* NiPt<sub>3</sub>Ta<sub>6</sub> (space group Amm2), +1.5% (100) biaxial strain, out-of-plane dimension fixed: r²SCAN density of states within about 0.2 eV of the Fermi level 0.781 states/eV per atom, energy relative to the unstrained cell 11.76 meV/atom, mean in-plane stress, positive in tension 7.199 GPa
* As<sub>3</sub>GeHf<sub>2</sub> (space group P-4m2): SCAN density of states within about 0.2 eV of the Fermi level 0.303 states/eV per atom
* HfSb<sub>2</sub> (hafnium diantimonide) (space group I4/mcm): GGA-PBEsol (remark: doubtful) resistivity from phonons at 300 K (in the basal plane) 59.78 μΩ cm, resistivity from phonons at 300 K (along c) 53.57 μΩ cm, electron-phonon coupling constant λ 0.152, electrons' mean free path at 300 K 15.67 nm
* Mn4HgSTe4 (space group R3m): HSE12 (remark: not the ground state) magnetic moment 2.0 μB per atom
* ZnGeAs<sub>2</sub> (zinc germanium diarsenide) (space group R3m): r²SCAN calculated band gap 0.0 eV; vs experimental value: ZnGeAs2 (chalcopyrite, I-42d): band gap 1.15 eV (at Γ)
* BrCsF<sub>2</sub> (space group Pnnm): evGW0@r2SCAN calculated band gap 8.1 eV
* O<sub>8</sub>SiSn<sub>6</sub> (space group F-43m), [110]–[001] shear strain: +1.12%: GGA-PBEsol lowest optical phonon at the zone centre (negative if imaginary) -58.77 cm⁻¹, mean electronic relative permittivity 5.717
* Se<sub>6</sub>SnTi<sub>2</sub> (space group R-3): optB88-vdW+SOC density of states within about 0.2 eV of the Fermi level 0.365 states/eV per atom
* CdGeBi2 (space group I-42d), on the lattice of CdPbBi2: r²SCAN (remark: without LO-TO splitting) highest zone-center phonon 154 cm⁻¹
* wurtzite beryllium monosulfide (space group P6<sub>3</sub>mc): GGA-PBEsol lowest optical phonon at the zone centre (negative if imaginary) 154.3 cm⁻¹, mean lattice thermal conductivity at 300 K 146.0 W/(m K), lattice thermal conductivity across the c axis at 300 K 150.2 W/(m K), lattice thermal conductivity along the c axis at 300 K 137.6 W/(m K), mean lattice thermal conductivity at 300 K with a single isotope of each element 158.4 W/(m K)
* BaGaSnZn<sub>2</sub> (space group Fmm2): GAM density of states within about 0.4 eV of the Fermi level 0.360 states/eV per atom
* Ba<sub>2</sub>O<sub>6</sub>ScTa (space group C2/m): M05 calculated band gap 5.7 eV; vs experimental value: Ba2O6ScTa (Fm-3m): band gap 4.66 eV (powder, diffuse reflectance)